BaCa₂Br₆ (P3̄1m, no. 162) by DD-RSH-CAM → calculated lowest direct bandgap 7.629 eV
Cd4SeSPo2 (I-4) by r2SCAN meta-GGA → calculated lowest direct bandgap 0.366 eV
AgSbS₂ (Pnma, no. 62) by BEEF-vdW → calculated lowest direct bandgap 1.301 eV [experiment: AgSbS2 (miargyrite, monoclinic, Cc): band gap = 1.72 eV (powder, diffuse reflectance spectroscopy)]
Ga2Al2B3P7 (Imm2) by PBE0 → calculated lowest direct bandgap 2.067 eV
Mg2CdZn3S6 (P3m1) by r2SCAN meta-GGA → calculated lowest direct bandgap 2.540 eV
Ba4Tl3InBi4 (Cm) by r2SCAN meta-GGA → calculated lowest direct bandgap 1.074 eV
Al3P2As (I-4m2) by HSE06@PBE → calculated lowest direct bandgap 2.585 eV
Pb2CdSnTe4 (R3m), +2% uniaxial strain along [0001], other dimensions held by HSE06 hybrid DFT → calculated lowest direct bandgap 1.113 eV, energy difference ΔE with respect to the unstrained lattice 0.999 meV per atom, σ (uniaxial, tension positive) 0.539 GPa
CaSc₂SnO₆ (R3, no. 146), lattice parameters set to CaY₂SnO₆ values by WC → calculated lowest direct bandgap 3.122 eV
SnPb2SiO8 (C2/m) by HSE06 hybrid DFT → calculated lowest direct bandgap 1.333 eV
BaSe₂S (P4̄2₁m, no. 113) by HSE06 hybrid DFT → calculated lowest direct bandgap 2.010 eV
Ag₃NbS₂TeSe (Cm, no. 8) by r²SCAN+D3(BJ)-ATM → calculated lowest direct bandgap 1.912 eV